DFT results

At the r²SCAN+rVV10 level, the (101) TmNiSn surface (Pnma, no. 62) (NM calculation) shows a surface energy γ of 1.45 J/m2.

According to an estimate of Ce³⁺'s light (r²SCAN+U ΔSCF and a learned potential's force constants, scaled to measurement), CaHf7O15 (P1, no. 1) has an estimated Eem (Ce³⁺, 5d→4f) of 2.22 eV.